First-principles data

| formula | symmetry | system | method | remark | result | experiment |
|---|---|---|---|---|---|---|
| Sr2AlNbO6 | P4/mmm | - | DFT (LDA) | doubtful | mean electron mass 0.39 electron masses | - |
| Zr2NbV2Re | C2/m | -3% biaxial strain in the (010) plane | DFT (PBEsol) | - | longest distance from Re to its first shell of neighbours 2.566 Å; strain normal to the (010) plane 3.544 % | - |
| H4 In1 Th2 | I4/mcm | keeping the Th$_2$AlH$_4$ lattice | DFT (r2SCAN) | - | elastic constant C33 243.5 GPa; elastic constant C44 70.88 GPa; Poisson's ratio (Hill average) 0.244; longitudinal speed of sound in a polycrystal 4.602 km/s; transverse speed of sound in a polycrystal 2.679 km/s; elastic Debye temperature 370.9 K | - |
| N1 Nb1 | Fm-3m | - | MS2 | doubtful: it includes the strain energy of another functional's geometry | energy relative to the P63/mmc structure 174.8 meV/atom | - |
| Re1 S1 Se1 | P-3m1 | +3% biaxial (0001) strain at constant perpendicular cell length | DFT (PBE) | - | density of states within about 0.2 eV of the Fermi level 1.134 states/eV per atom | - |
| ordered W$_{0.5}$Mo$_{0.5}$N | Pmm2 | - | AM05 | - | volume 10.0 Å³ per atom | - |
| Zr2TiSiO8 | Cmmm | -1% uniaxial strain along [100] | MACE-MPA-0 (machine-learned potential) | - | energy relative to the unstrained cell 1.092 meV/atom; uniaxial stress, positive in tension -3.116 GPa | - |
| Hf1 N3 Nb2 | I4/mmm | ε$_{biax}$ = +1% in the (110) plane | MACE-MPA-0 (machine-learned potential) | - | energy relative to the unstrained cell 4.163 meV/atom; mean in-plane stress, positive in tension 5.695 GPa | - |
| ordered Mg$_{0.5}$Zn$_{0.5}$O | R-3m | ε$_{biax}$ = -2.4% in the (0001) plane | DFT (PBEsol) | - | strain normal to the (0001) plane 1.508 % | - |
| Al2 Mn3 Nb3 | R3m | - | DFT (PBEsol) | - | net moment 0.50 μB per atom | - |
| Co1 Ni1 Ru1 Si6 | I4mm | at 6 gigapascals | DFT (PBEsol) | - | density of states within about 0.2 eV of the Fermi level 0.341 states/eV per atom | - |
| Ge5 Se2 Sn1 Te4 | Cm | uniaxially strained by +2% along [001], zero transverse strain | DFT (LDA) | - | energy relative to the unstrained cell 3.625 meV/atom; uniaxial stress, positive in tension 2.150 GPa | - |
| In1 N3 Sc2 | I4/mmm | - | DFT (LDA) | - | calculated band gap 0.36 eV | - |
| tetragonal K$_2$SnCl$_6$ | P4/mnc | - | DFT (PBEsol) | - | calculated band gap 2.67 eV | - |
| Hf2 N1 S1 | P4/mmm | - | PET-OMAD-S (machine-learned potential) | - | lowest optical phonon at the zone centre (negative if imaginary) -58.38 cm⁻¹ | - |
| ordered Mg$_{0.25}$Cd$_{0.25}$Zn$_{0.5}$O | P3m1 | ε$_{biax}$ = +0.75% in the (0001) plane | MACE-MPA-0 (machine-learned potential) | - | energy relative to the unstrained cell 0.769 meV/atom; mean in-plane stress, positive in tension 1.205 GPa | - |
| GaSb | F-43m | on the lattice of InSb | DFT (PBEsol) | without LO-TO splitting | top optical phonon 173 cm⁻¹ | unstrained GaSb (zinc blende, F-43m): highest zone-centre phonon 225.6 cm⁻¹ (Raman scattering) |
| S3 Te1 Ti1 W1 | P3m1 | - | PBE+D3(BJ) | - | energy of formation -0.91 eV per atom | - |
| Ni1 P4 Pb3 | I-42m | - | DFT (PBE) | - | density of states within about 0.2 eV of the Fermi level 0.287 states/eV per atom | - |
| C2 Nb1 Sc1 | R-3m | ε$_{biax}$ = -3% in the (11-20) plane | PET-OMat-S (machine-learned potential) | - | energy relative to the unstrained cell 33.87 meV/atom; mean in-plane stress, positive in tension -15.90 GPa | - |
| In6 S1 Se5 | - | sheet | PBE0@PBE | - | calculated band gap 3.13 eV | - |
| Mn2Fe3PdNi4 | P4mm | +1% uniaxial strain along [110] | SevenNet-0 (machine-learned potential) | - | volume 12.0 Å³ per atom | - |
| Ni1 O6 Pr2 Ti1 | Fm-3m | - | PET-OMat-S (machine-learned potential) | without LO-TO splitting | top optical phonon 804 cm⁻¹ | - |
| LaPt5 | P6/mmm | - | rev-vdW-DF2 | doubtful: it includes the strain energy of another functional's geometry | energy of formation -0.74 eV per atom | - |
| stishovite (SiO$_2$) | - | ε_[110] = +3%, uniaxial | non-SCC DFTB (tight binding) | - | volume 7.6 Å³ per atom | unstrained SiO2 (P42/mnm): volume 7.75 Å³/atom (diffraction) |
| L10 FePd | - | AFM stacking of FM (001) layers | DFT (PBE) | doubtful: it includes the strain energy of another functional's geometry | energy relative to the ferromagnetic start 76.28 meV per Fe atom | - |
| In2BAs3 | P3m1 | - | DFT (PBE) | - | density of states within about 0.2 eV of the Fermi level 0.070 states/eV per atom | - |
| HgTe | F-43m | - | DFT (PBE) | - | shear modulus (Hill average) 12.50 GPa; Young's modulus (Hill average) 33.45 GPa; elastic constant C11 43.81 GPa; elastic constant C12 29.86 GPa; elastic constant C44 18.46 GPa; Poisson's ratio (Hill average) 0.338 | shear modulus 14.6 GPa (290 K, Hill average from single-crystal stiffnesses), Young's modulus 39.4 GPa (290 K, Hill average from single-crystal stiffnesses), C11 54.8 GPa (zincblende, 290 K), C12 36.76 GPa (single crystal, 290 K, ultrasonic), C44 20.4 GPa (single crystal, 290 K), Poisson's ratio 0.35 (290 K, Hill average from single-crystal stiffnesses) |
| Au1 Ga1 Ge1 Se4 | I-4 | - | DFT (PBE) | - | elastic constant C13 25.89 GPa; elastic constant C33 51.51 GPa; elastic constant C44 23.44 GPa | - |
| Al2 Ni1 Ru1 | Cmmm | - | vdW-DF-cx | - | volume 12.6 Å³ per atom | - |
| D023 ZrAl$_3$ | - | ε$_{biax}$ = +3% in the (001) plane | TPSS | - | density of states within about 0.2 eV of the Fermi level 0.304 states/eV per atom | - |
| N2 Sc1 Y1 | P4/mmm | - | WC | - | calculated band gap 0.00 eV | - |